We ran r2SCAN on W3Si5Ge (C2) and found that its formation enthalpy is -0.15 eV per atom.
We ran r2SCAN on hexagonal Ir₂Si (No. 189) and found that its formation enthalpy is -0.34 eV per atom.
We ran MACE-MPA-0 (machine-learned potential) on monoclinic Pt₂P₃N (No. 4) and found that its formation enthalpy is -0.32 eV per atom.
When tetragonal Zr₃Sc₂Zn (No. 123) is calculated with LDA, the formation enthalpy is -0.09 eV per atom.
We ran PBEsol on orthorhombic La₂ScSn₂ (No. 71) and found that its formation enthalpy is -0.72 eV per atom.
When Al4PAsSb2 (Amm2) is calculated with r2SCAN, the formation enthalpy is -0.42 eV per atom.
We ran rev-vdW-DF2 on Li4AuNI2 (Immm) and found that its formation enthalpy is -0.89 eV per atom.
We ran HSE06 on IrAgIn2 (Pmmm) (remark: doubtful: it includes the strain energy of another functional's geometry) and found that its formation enthalpy is -0.08 eV per atom.
When rhombohedral La₂Rh (No. 166) is calculated with vdW-DF-C09, the formation enthalpy is -0.46 eV per atom.
When cubic Zn₄Te₃Se (No. 215) is calculated with r2SCAN+D3(BJ)-ATM, the formation enthalpy is -0.60 eV per atom.
When trigonal Sc₂Se (No. 164) is calculated with RPA@r2SCAN, the formation enthalpy is -1.12 eV per atom.
We ran TM on rhombohedral Ba₂SnPbO₆ (No. 146) and found that its formation enthalpy is -2.05 eV per atom.
We ran HSE06 on cubic tungsten trioxide (WO₃) (No. 204) (remark: doubtful) and found that its formation enthalpy is -2.07 eV per atom. In experiments on WO3 (P21/c), the formation enthalpy is -842.9 kJ/mol.
When orthorhombic WPt₂ (No. 63) is calculated with HSE06 (remark: doubtful: it includes the strain energy of another functional's geometry), the formation enthalpy is -0.40 eV per atom.
We ran PBEsol on rhombohedral Nb₄C₃ (No. 160) and found that its formation enthalpy is -0.59 eV per atom.
We ran TM on tetragonal Sr₄PbO₅ (No. 79) and found that its formation enthalpy is -2.51 eV per atom.
When monoclinic Mg₂La₂Ag₃AuAl₂ (No. 5) is calculated with r2SCAN, the formation enthalpy is -0.40 eV per atom.
We ran HSE06 on cubic Cr₂Rh (No. 227) and found that its formation enthalpy is 0.62 eV per atom.
When monoclinic Cu₂HgSnSe₂Te₂ (No. 5) is calculated with r2SCAN+SOC (remark: doubtful: it includes the strain energy of another functional's geometry), the formation enthalpy is -0.26 eV per atom.
When cubic Y₃MgPt₄Sb₄ (No. 215) is calculated with TPSS (remark: doubtful: it includes the strain energy of another functional's geometry), the formation enthalpy is -1.02 eV per atom.
When trigonal HfMoN₂ (No. 149) is calculated with r2SCAN, the formation enthalpy is -1.03 eV per atom.
We ran HSE06 on tetragonal Ag₂Au (No. 139) and found that its formation enthalpy is -0.05 eV per atom.
When orthorhombic Rh₂Ru (No. 71) is calculated with r2SCAN, the formation enthalpy is 0.01 eV per atom.
We ran r2SCAN on trigonal NaAlTe₂ (No. 164) and found that its formation enthalpy is -0.76 eV per atom.
We ran PBEsol on monoclinic Ca₂ZnO₂Br₂ (No. 12) and found that its formation enthalpy is -2.24 eV per atom.
When orthorhombic MgPd₅ (No. 65) is calculated with PET-MAD-S 1.6 (machine-learned potential), the formation enthalpy is -0.34 eV per atom.
We ran r2SCAN+D3(BJ) on rhombohedral Ta₂W₂O₁₁ (No. 166) and found that its formation enthalpy is -2.64 eV per atom.
When BeHg4STe4 (Imm2) is calculated with PET-OMat-S (machine-learned potential), the formation enthalpy is -0.16 eV per atom.
We ran r2SCAN on monoclinic ScNbS₄ (No. 13) and found that its formation enthalpy is -1.42 eV per atom.
When PdZn7 (Fm-3m) is calculated with r2SCAN, the formation enthalpy is -0.16 eV per atom.
When tetragonal Ta₂MoPd (No. 123) is calculated with HSE06, the formation enthalpy is -0.27 eV per atom.
We ran MACE-MPA-0 (machine-learned potential) on rhombohedral Ba₆MgZnSe₈ (No. 155) and found that its formation enthalpy is -1.73 eV per atom.